Simulation summary

Q: What does SevenNet-0 (machine-learned potential) give for triclinic Sc2W2BC2 (P1)?
A: The bulk modulus is 133 GPa.

Task: estimate the MACE-MPA-0 (machine-learned potential) result for TiCrNb2C4 (C2/m).
Answer: bulk modulus 285 GPa

Task: estimate the MACE-MPA-0 (machine-learned potential) result for monoclinic ScNb2O6 (P21/c).
Answer: bulk modulus 153 GPa

Q: What does SevenNet-0 (machine-learned potential) give for monoclinic ordered MgS0.6Se0.4 (Cm)?
A: The bulk modulus is 50 GPa.

Q: What does SevenNet-l3i5 (machine-learned potential) give for CoPtAl2 (R3)?
A: The bulk modulus is 174 GPa.

Q: What does MACE-MPA-0 (machine-learned potential) give for tetragonal aluminum telluride (I41md)?
A: The bulk modulus is 18 GPa.

Q: What does EAM (force field) give for tetragonal TaCo8 (I4/mmm)?
A: The bulk modulus is 187 GPa.

Task: estimate the r2SCAN+D3(BJ) result for trigonal MgAl2SnO6 (P-3m1).
Answer: bulk modulus 95 GPa

Task: estimate the PET-OMat-S (machine-learned potential) result for W3Ta2NbAl2 (Pm).
Answer: bulk modulus 199 GPa

Task: estimate the MACE-MPA-0 (machine-learned potential) result for rhombohedral Y6NbO12 (R-3).
Answer: bulk modulus 142 GPa

Q: What does GGA-PBEsol give for cubic CsLaTa2O6 (Fm-3m)?
A: The bulk modulus is 204 GPa.

Task: estimate the GGA-PBEsol result for tetragonal LiIn2AsS2 (I-4m2).
Answer: bulk modulus 43 GPa

Task: estimate the SevenNet-0 (machine-learned potential) result for orthorhombic La4In5O13 (Pbam).
Answer: bulk modulus 128 GPa

Q: What does EAM (force field) give for monoclinic Co3Cu8 (C2/m)?
A: The bulk modulus is 132 GPa.

Q: What does SevenNet-l3i5 (machine-learned potential) give for cubic Sc5AgS8 (F-43m)?
A: The bulk modulus is 71 GPa.

Task: estimate the PET-OMat-S (machine-learned potential) result for tetragonal La2Ru3CoGa4 (P-4m2).
Answer: bulk modulus 98 GPa

Q: What does PET-OMat-S (machine-learned potential) give for Cr3Pd (Pm-3n) (on the lattice of V3Pd)?
A: The bulk modulus is 117 GPa.

Q: What does PET-OMAD-S (machine-learned potential) give for hexagonal Mg2RuGa (P63/mmc)?
A: The bulk modulus is 89 GPa.

Task: estimate the SOGGA result for tetragonal BaCdPt (P4/nmm).
Answer: bulk modulus 51 GPa

Task: estimate the SevenNet-0 (machine-learned potential) result for rhombohedral CaInSeS (R3m).
Answer: bulk modulus 44 GPa

Task: estimate the optB88-vdW result for δ-TaN (Fm-3m).
Answer: bulk modulus 330 GPa
As measured, TaN (P-6m2) has a bulk modulus of 369 GPa (powder, synchrotron XRD in a diamond anvil cell to 41 GPa).

Q: What does PET-MAD-S 1.6 (machine-learned potential) give for tetragonal LiAgB2S4 (I-4)?
A: The bulk modulus is 79 GPa.

Task: estimate the MACE-MPA-0 (machine-learned potential) result for rhombohedral Cd3Y2O6 (R3m).
Answer: bulk modulus 105 GPa

Q: What does MACE-MPA-0 (machine-learned potential) give for rhombohedral Sc2TiVO6 (R3) (remark: not the ground state)?
A: The bulk modulus is 167 GPa.

Q: What does PET-OMat-S (machine-learned potential) give for cubic ZrAuCuIn (F-43m)?
A: The bulk modulus is 117 GPa.

Q: What does PET-MAD-S 1.6 (machine-learned potential) give for tetragonal Nb2GeAs3 (P-4m2)?
A: The bulk modulus is 112 GPa.

Task: estimate the MACE-MPA-0 (machine-learned potential) result for Mn2GaS4 (Fd-3m) (remark: not the ground state).
Answer: bulk modulus 64 GPa

Task: estimate the DFT-LDA result for bcc niobium.
Answer: bulk modulus 192 GPa
In the lab, Nb (Im-3m) shows a bulk modulus of 170.2 GPa (300 K).

Q: What does PET-OMat-S (machine-learned potential) give for trigonal Ba2GeTe3 (P-3m1)?
A: The bulk modulus is 33 GPa.

Q: What does SevenNet-l3i5 (machine-learned potential) give for tetragonal MnFe2Co (I4/mmm)?
A: The bulk modulus is 193 GPa.

Task: estimate the GGA-PBEsol result for trigonal RbCaSbI6 (P312).
Answer: bulk modulus 8 GPa

Task: estimate the SevenNet-l3i5 (machine-learned potential) result for hexagonal KScS2 (P63/mmc).
Answer: bulk modulus 52 GPa